Simulation summary

| crystal | space group | case | theory | remark | result | observed |
|---|---|---|---|---|---|---|
| Sb2S2Te | I4/mmm, #139 | - | PET-MAD-S 1.6 (machine-learned potential) | without LO-TO splitting | top zone-centre optical mode 291 cm^-1 | - |
| delafossite copper indium oxide | R-3m, #166 | +2.25% (0001) biaxial strain, out-of-plane dimension fixed | PET-OMAD-S (machine-learned potential) | - | lowest zone-centre optic mode frequency (negative when imaginary) 117.2 cm^-1 | - |
| enargite-type copper selenophosphate | - | biaxially strained by -0.5% in the (100) plane | PET-OMAD-S (machine-learned potential) | - | volume 19.8 Å^3/atom | unstrained Cu3PSe4 (Pmn21): volume = 20.45 Å³/atom (diffraction) |
| CsTlBr3 | Pm-3m, #221 | - | GGA-PBE | - | ΔHf -1.21 eV per atom | - |
| HfTa2O6 | P-3m1, #164 | - | MACE-MPA-0 (machine-learned potential) | doubtful: it relaxed to a cell whose proportions differ from the given one's by over 8% | Voigt–Reuss–Hill shear modulus 75.15 GPa; E_Hill 207.7 GPa; elastic stiffness constant C11 388.1 GPa; elastic stiffness constant C12 218.6 GPa; elastic stiffness constant C13 270.6 GPa; elastic stiffness constant C33 342.2 GPa | - |
| Y2Mn2O7 | Fd-3m, #227 | - | SevenNet-l3i5 (machine-learned potential) | - | volume 11.6 Å^3/atom | volume = 11.06 Å³/atom (298 K, diffraction) |
| fluorite-type cobalt disilicide | Fm-3m, #225 | at 4.5 gigapascals | r²SCAN | - | volume 12.2 Å^3/atom | CoSi2 (Fm-3m) at ambient pressure: volume = 12.87 Å³/atom (diffraction) |
| Cu2CdSnO4 | C2/m, #12 | biaxially strained by +1% in the (001) plane | PBE+D3(BJ) | - | volume 14.6 Å^3/atom | - |
| MgCdHgSe3 | P3m1, #156 | - | PET-OMAD-S (machine-learned potential) | - | bulk modulus B0 48 GPa | - |
| Sn2Ge5Si | P3m1, #156 | - | rSCAN | - | volume 25.6 Å^3/atom | - |
| GeBiSb3Te7 | P3m1 | -2.4% biaxial strain in the (0001) plane | HSE06@PBE | - | calculated minimum vertical band gap 0.503 eV | - |
| TiVC2 | Fd-3m, #227 | - | r²SCAN | doubtful: it includes the strain energy of another functional's geometry | ΔHf -0.81 eV per atom | - |